1. rhombohedral YOF [R-3m], P = 10 GPa: PBEsol calculated bandgap energy 5.07 eV; vs lab value: YOF (R-3m) at ambient pressure: band gap = 7.2 eV (powder)
2. NbFeSb [F-43m], at 6 GPa: GW (G0W0@PBE) calculated bandgap energy 0.34 eV; vs lab value: NbFeSb (F-43m) at ambient pressure: band gap = 0.41 eV (room-temperature FTIR reflectance)